Ba$_2$CaSb$_2$ (P$\bar{3}$m1) (lattice fixed to that of Ba$_2$SrSb$_2$) was studied in HSE12s, where its calculated bandgap equals 0.6 eV. Al$_7$P$_2$Sb$_5$ (R3m) (lattice fixed to that of Ga$_7$P$_2$Sb$_5$) was studied in HSE06 hybrid DFT, where its calculated bandgap equals 1.0 eV. Pd$_5$Sn$_7$ (I4mm) (uniaxial strain ∥ [100]: -3%) was studied in HSE06 hybrid DFT, where its calculated bandgap equals 0.0 eV. YInO3 (Pnma) (at 4.5 GPa) was studied in HISS+SOC, where its calculated bandgap equals 5.5 eV. In the lab, YInO3 (P63cm) at ambient pressure shows a band gap of 3.8 eV (powder, diffuse reflectance edge).